DFT results

Calculations on ordered AlP0.5Sb0.5 (space group R3m, #160) (at 2 GPa) with LAK yield a lowest zone-centre optic mode frequency (negative when imaginary) of 88.44 1/cm.
With DFT (PBE), we obtain for rock-salt NbC (space group Fm-3m) a c44 of 176.7 GPa, an isotropic Poisson ratio (VRH) of 0.217, a vL (polycrystal) of 8.690 km/s, a transverse sound velocity vt of the polycrystalline aggregate of 5.227 km/s and a θD from elastic constants of 768.7 K. Experimentally, it has a C44 of 150 GPa (rock salt, single crystal), a Poisson's ratio of 0.22 (experiment of Brown et al. 1966) and a Debye temperature of 637 K (NaCl type, 298 K, diffraction, X-ray Debye-Waller factors).
Calculations on LaYAl2O6 (space group Imm2, #44) with DFT (PBE) yield a lattice parameter along the a axis of 5.341 Å, a unit cell dimension b of 7.552 Å, a cell length c of 5.358 Å, a mass density of 5.805 g cm⁻³ and an average nearest-neighbour interatomic distance of 1.998 Å.
With LAK, we obtain for MoPt2Si3 (space group Pmc21) (remark: doubtful: it includes the strain energy of another functional's geometry) an enthalpy of formation of -0.57 eV/atom.
Calculations on WMo5N6 (space group C2/m, #12) (+1.12% shear strain between [100] and [001]) with PET-OMAD-S (machine-learned potential) yield an E(ε) − E(0) of 1.176 meV/atom and a shear stress of 3.320 GPa.
Calculations on Sr2TlAsI2 (space group P-6m2, #187) with DFT (r2SCAN) yield a volume of 38.3 Å3/atom.
Calculations on Li2SnF6 (space group P-31m) with DFT (r2SCAN) yield an enthalpy of formation of -2.99 eV/atom.
Calculations on Tb2Cr4Si5 (space group Ibam, #72) with DFT (PBE) yield a lattice parameter along the a axis of 7.783 Å, a unit cell dimension b of 16.60 Å and a cell length c of 5.067 Å.
With PET-MAD-S 1.6 (machine-learned potential), we obtain for In2GaN3 (space group P3m1, #156) an enthalpy of formation of -0.23 eV/atom.
With PBE+D3(BJ), we obtain for BP (space group Fmm2) a volume of 15.9 Å3/atom. Measurements on BP (F-43m) find a volume of 11.68 Å³/atom (diffraction).
Calculations on ordered Sn0.25Ge0.5Si0.25O2 (space group Cmmm, #65) with DFT (PBE) yield an electron effective mass of 0.25 m₀.
Calculations on Sc2GaN3 (space group C2/m, #12) (-3% uniaxial strain along [100]) with DFT (PBE) yield a lattice parameter along the a axis of 15.70 Å, a unit cell dimension b of 3.145 Å, a cell length c of 5.504 Å, a mass density of 5.156 g cm⁻³, an average nearest-neighbour interatomic distance of 2.162 Å and a shortest bond length from Ga to its first coordination sphere of 2.112 Å.
Calculations on CoNiGe4 (space group R-3m, #166) (-1% uniaxial strain along [0001]) with SevenNet-l3i5 (machine-learned potential) yield a volume of 14.9 Å3/atom.
With LAK, we obtain for YNbO4 (space group P2/c, #13) (started as Pc) (remark: doubtful: it includes the strain energy of another functional's geometry) an enthalpy of formation of -3.46 eV/atom.
Calculations on ordered RbCl0.8I0.2 (space group P4/mmm, #123) with DFT (PBE) (remark: without LO-TO splitting) yield a highest optical phonon frequency at Γ of 153 1/cm.
Calculations on ordered Ba0.5Sr0.5Hf0.5Ti0.5O3 (space group Pmm2, #25) with DFT (PBE) yield a calculated energy gap of 2.49 eV.
Calculations on Li2SbBiO6 (space group R3, #146) with mBJ yield an electron effective mass of 0.72 m₀.
Calculations on Ge2Sc2Te5 (space group P-3m1, #164) with HSE03 yield a calculated energy gap of 0.91 eV.
Calculations on TlCl (space group Cmcm, #63) (+0.5% biaxial strain in the (100) plane) with DFT (PBE) (remark: doubtful) yield an electron effective mass of 0.30 m₀. Experiment gives unstrained TlCl (CsCl structure, Pm-3m) an electron mass of 0.56 m_e (polaron mass, R point).
Calculations on CuSb2GaTe5 (space group P3m1, #156) (+1.2% biaxial strain in the (0001) plane) with PBE+D3(BJ) yield a perpendicular strain ε⊥ along the (0001) normal of -1.403 %.
Calculations on Co2NiAg (space group P3m1, #156) (+0.5% uniaxial strain along [0001]) with DFT (PBEsol) yield an avg. transverse strain εT of -0.108 %.
With DFT (LDA), we obtain for ZrSnTe (space group P4/nmm, #129) a c33 of 193.5 GPa, a c44 of 64.26 GPa, an isotropic Poisson ratio (VRH) of 0.228, a vL (polycrystal) of 4.779 km/s, a transverse sound velocity vt of the polycrystalline aggregate of 2.835 km/s and a θD from elastic constants of 327.8 K.
With DFT (PBE), we obtain for Sc6GaN7 (space group R-3m, #166) (on the lattice of Sc6InN7) an average nearest-neighbour interatomic distance of 2.265 Å and an average nearest-neighbor distance at the 6-coordinate Ga site of 2.222 Å.
With DFT (PBE), we obtain for Ag6BiSbSe6 (space group R3, #146) (+3% shear strain between [11-20] and [1-100]) a reciprocal of the direction-averaged inverse hole effective mass of 0.475 m₀, an E(ε) − E(0) of 0.832 meV/atom and a shear stress of 0.347 GPa.
Calculations on PbGeBi2 (space group R3m, #160) with PBE+D3(BJ)+SOC yield a mean density of states in a window of roughly ±0.2 eV centred on EF of 0.572 states/eV per atom and an average electron speed at the Fermi level of 7.420 10⁵ m/s.
With PBE+U, we obtain for Li3CoAs2O8 (space group P21/c) a magnetic moment per atom of 0.14 μ_B/atom.
Calculations on PbSi2 (space group P3m1, #156) with DFT (PBE) yield a B0 of 51 GPa.
Calculations on Si5C3 (space group Cm, #8) (-2.4% biaxial strain in the (001) plane, other dimensions held) with Tersoff (force field) yield an E(ε) − E(0) of 20.34 meV/atom and a mean in-plane stress (negative in compression) of -11.94 GPa.
Calculations on InGaS2 (space group I4/mcm) (started as I4/mcm) with HSE06@PBE yield a calculated energy gap of 0.46 eV.
With rev-vdW-DF2, we obtain for SeBr (space group Aea2, #41) (+1.6% biaxial strain in the (010) plane) a calculated minimum vertical band gap of 1.324 eV.
Calculations on wurtzite BN (+3% uniaxial strain along [0001]) with GW (G₀W₀@PBE) yield a calculated minimum vertical band gap of 9.626 eV. When BN (hexagonal (layered), P63/mmc) is measured, the smallest direct gap is 6.42 eV (film, 300 K, photocurrent excitation spectroscopy).
With DFT (PBEsol), we obtain for NaCl-type BaS (-1% uniaxial strain along [001]) an E(ε) − E(0) of 1.104 meV/atom and an applied uniaxial stress (σ > 0 for tension) of -1.063 GPa.